DFT results

Cd2TcO4 (Pbam) by r2SCAN → volume 12.3 Å3/atom
LiAl2Te3I (Cm, no. 8) by HSEsol → calculated band gap E_g 2.65 eV
CsCu2F6 (I41/amd) by r2SCAN → density 4.67 g cm⁻³, energy relative to competing phases -72 meV atom⁻¹, atomization energy per atom 3.67 eV atom⁻¹, electronic DOS g(E_F) 0.11 per eV per atom
NaFePdF6 (P312, no. 149) by r2SCAN → magnetization M 0.00 Bohr magnetons per atom
NaYb4LuO6 (C2/m, no. 12) by r2SCAN → volume 13.4 Å3/atom
CsKHg2Cl6 (I422, no. 97) by HSEsol → calculated minimum vertical gap between the valence and conduction bands 1.65 eV, calculated fundamental gap including spin–orbit effects 1.43 eV, density 4.40 g cm⁻³, energy relative to competing phases 39 meV atom⁻¹
Ac2MgSiO6 (Fm-3m, no. 225) by HSE06 → volume 11.6 Å3/atom
Mn3Al (P2_1, no. 4) by r2SCAN → site magnetic moment (max.) 3.48 μ_B, volume magnetization μ_0M 0.00 T, Fermi-level spin polarization magnitude 0.0 %, energy gain of the FM state over the most stable alternative spin configuration -103 meV per magnetic atom
VCoNi5 (Cm, no. 8) by r2SCAN (remark: the magnetic order is undecided) → site magnetic moment (max.) 2.00 μ_B, volume magnetization μ_0M 0.59 T, Fermi-level spin polarization magnitude 22 %, energy gain of the FM state over the most stable alternative spin configuration 5 meV per magnetic atom
Cs6AuO2I (P-6m2, no. 187) by HSE06 → calculated band gap E_g 2.64 eV
defect chalcopyrite MnGa2S4 by PBE → calculated minimum vertical gap between the valence and conduction bands 1.65 eV [measured: band gap = 3.47 eV (single crystal, in the basal plane, spectroscopic ellipsometry)]
HfFe (Pm-3m, no. 221) by r2SCAN → site magnetic moment (max.) 0.92 μ_B, volume magnetization μ_0M 0.00 T, Fermi-level spin polarization magnitude 0.0 %, energy gain of the FM state over the most stable alternative spin configuration -14 meV per magnetic atom
YScS3 (Pnma, no. 62) by HSEsol → calculated band gap E_g 2.62 eV
tetragonal YOF (P4/nmm, no. 129) by PBE0 → magnetization M 0.00 Bohr magnetons per atom
LiLa3SnS7 (P6_3, no. 173) by r2SCANh → calculated minimum vertical gap between the valence and conduction bands 3.38 eV, calculated fundamental gap including spin–orbit effects 3.12 eV, density 4.53 g cm⁻³, energy relative to competing phases -23 meV atom⁻¹ [measured: band gap = 2.4 eV (hexagonal), density = 4.631 g/cm³ (hexagonal, calculated from X-ray cell)]
LuYO3 (Cm, no. 8), gap: HSE06, wavelength: 589, thickness: 500 by r2SCAN with independent particles and HSE06's gap, at long wavelengths → index of refraction n(λ → ∞) at the independent-particle level 1.96, zero-frequency birefringence at the independent-particle level 0.043
CsNa2Sb (Fm-3m) by r2SCAN+rVV10 → volume 32.0 Å3/atom
ReF5 (I4/m, no. 87) by r2SCAN+rVV10 → calculated band gap E_g 1.17 eV
MgPd4Be3 (P4/mmm, no. 123) by r2SCAN → shear modulus G 77 GPa, tensile modulus 199 GPa
Li3SbSe4 (P-43m, no. 215) by HSE06 → calculated minimum vertical gap between the valence and conduction bands 1.53 eV, density 3.77 g cm⁻³
BaP2 (C2/c, no. 15) by HSE06 → calculated band gap E_g 1.05 eV
PbCO3 (P2_12_12_1, no. 19) by r2SCAN → volume 16.5 Å3/atom [measured: PbCO3 (Pnma): volume = 13.54 Å³/atom (diffraction)]
KPdPS4 (P42/mnm) by DD-r2SCANH with spin-orbit coupling → DD-r²SCANH direct–fundamental gap difference E_g,dir − E_g 0.00 eV
SrPtGe (P6_3/mmc, no. 194) by PBE → E_f -0.83 eV atom⁻¹